SevenNet-0 (machine-learned potential) predicts that a (100) slab of SrPd2As2 (I4/mmm, no. 139) (8.7 Å film) has a surface energy γ of 0.47 J/m^2.

PET-OMat-S (machine-learned potential) gives the In_Ga defect (site 3 of 5) in Ga5AlAs6 (P3m1, no. 156) (1 in 15) a substitutional energy of 0.31 eV.

DFT-PBEsol gives a (100) slab of FePd2Ni4 (C2/m, no. 12) (8.5 Å film) a magnetic moment per atom of 0.92 Bohr magnetons per atom.

DFT-PBEsol predicts that the S_As defect (next to 3 Al and 1 Ga) in GaAlNAs (Pm, no. 6) (25% S) has a density of states within about 0.4 eV of the Fermi energy of 0.142 states/eV per atom.

PBE+D3(BJ) gives MoHfS4 (P-6m2, no. 187) a cell parameter a of 3.324 Å and a c-axis lattice parameter of 12.02 Å.

MACE-MPA-0 (machine-learned potential) predicts that the Cl_S defect (next to 3 Mo) in TiMoS2Te2 (P3m1, no. 156) (1 in 8) (remark: doubtful: it includes the strain energy of another functional's geometry) has a substitutional energy of 0.20 eV.

DFT-PBE gives BaSrHfTiO6 (I-4) (remark: doubtful) an effective mass of electrons of 0.71 m_e.

DFT (LDA) gives Sr2ZrRuO6 (P4/mmm, no. 123) a magnetic moment per atom of 0.04 Bohr magnetons per atom.

In experiments on bulk AlAs (F-43m), the smallest direct gap is 3.13 eV (Γ point). HSE06@PBE gives a (110) slab of zinc-blende aluminum arsenide (F-43m, no. 216) (8.1 Å film) a calculated minimum direct band gap of 2.338 eV.

PBE+D3 gives the H_i^0 defect in In2NAs (R3m, no. 160) (under -2% of biaxial strain in the (0001) plane (on the ordered crystal's own axes), 28-atom cell) a density of states within about 0.4 eV of the Fermi energy of 0.224 states/eV per atom.

DFT-PBE gives a sheet of TiPt2TeSSe4 a ΔH_f of -0.55 eV/atom.

PET-OMat-S (machine-learned potential) predicts that InAlSb2 (P-4m2, no. 115) has an elastic stiffness coefficient c44 of 29.71 GPa, a Poisson's ratio (Hill) of 0.278, a polycrystalline longitudinal sound velocity of 3.886 km s⁻¹, a v_t (polycrystal) of 2.154 km s⁻¹ and a θ_D from elastic constants of 222.2 K.

DFT-PBE predicts that As substituting for Si in A15 Mo3Si (Pm-3n) (1 in 8) has a density of states within about 0.4 eV of the Fermi energy of 0.508 states/eV per atom.

hybrid DFT (HSE06) predicts that Ga3P3H2 (R3m, no. 160) has a calculated band-gap energy of 2.26 eV.

MACE-MPA-0 (machine-learned potential) predicts that NaLiCu2O2 (Immm, no. 71) has an average volume per atom of 14.1 A^3/atom.

Experimentally, GaSb (F-43m) has a formation enthalpy of -41.8 kJ/mol (298 K). DFT (LDA) predicts that zinc-blende gallium antimonide (remark: doubtful: it includes the strain energy of another functional's geometry) has a ΔH_f of -0.13 eV/atom.

DFT-PBE predicts that a (100) slab of Ga2BAs3 (Imm2, no. 44) (5.7 Å film) has an avg. NN distance r_NN of 2.219 Å, a vertical distance between the film's topmost and bottommost nuclei of 4.378 Å and a shortest interatomic distance of 2.043 Å.

RPBE predicts that a (110) slab of cubic aluminum antimonide (8.7 Å film) (remark: doubtful: it includes the strain energy of another functional's geometry) has a surface energy γ of 0.47 J/m^2.

Experimentally, AsI3 (R-3) has a volume of 40.19 Å³/atom (diffraction). PBE+D3(BJ) predicts that arsenic triiodide (AsI3) (R-3, no. 148) has an average volume per atom of 36.2 A^3/atom.

DFT-PBE gives the (110) surface of Mg2CdZnO4 (P4mm) (8.8 Å film) a conduction band minimum below the vacuum level of 3.31 eV.

DFT-PBE predicts that Ir2PtAl4 (C2/m, no. 12) has an Ir–neighbour distance averaged over the 8 closest atoms of 2.604 Å and a Pt–neighbour distance averaged over the 8 closest atoms of 2.624 Å.

DFT-PBE gives a (100) slab of HZO (HfZrO4) (Pmmn, no. 59) (5.4 Å film) a calculated band-gap energy of 2.69 eV.

DFT-PBE gives PtInGa (F-43m) a ΔH_f of -0.48 eV/atom.

DFT-PBE gives a (010) slab of Li3AuS2 (Ibam, no. 72) (5.6 Å film) an ionisation energy of 4.30 eV.

DFT-PBEsol gives Sb substituting for Te in Sn2S3Te (P3m1) (1 in 4) a density of states within about 0.4 eV of the Fermi energy of 0.282 states/eV per atom.

WC predicts that TiBiFeRuO6 (R3, no. 146) has a ΔH_f of -1.63 eV/atom.

DFT-PBE predicts that a (010) slab of Al2GaP2As (Imm2, no. 44) (5.9 Å film) has a conduction band minimum below the vacuum level of 5.03 eV.

DFT-PBEsol predicts that Mn2IrAu (P4/mmm, no. 123) (remark: not the ground state; without LO-TO splitting) has a highest optical phonon frequency at Γ of 256 1/cm.

DFT-PBEsol gives YInAlGaO6 (R3, no. 146) a v_t (polycrystal) of 3.668 km s⁻¹ and a θ_D from elastic constants of 552.6 K.

DFT-PBEsol gives the (11-20) surface of TiSiC2 (P3m1) (9.7 Å film) an ionisation energy of 4.31 eV.

PBE+D3(BJ) predicts that Ga2BAl3As6 (P31m, no. 157) (remark: doubtful: it includes the strain energy of another functional's geometry) has a ΔE_mix vs. P3m1 GaAlAs2 and P3m1 BAlAs2 of -30.16 meV atom⁻¹.

PET-MAD-S 1.6 (machine-learned potential) predicts that a (100) slab of Nb3Mo4 (C2/m, no. 12) (10.1 Å film) has a surface energy γ of 3.04 J/m^2.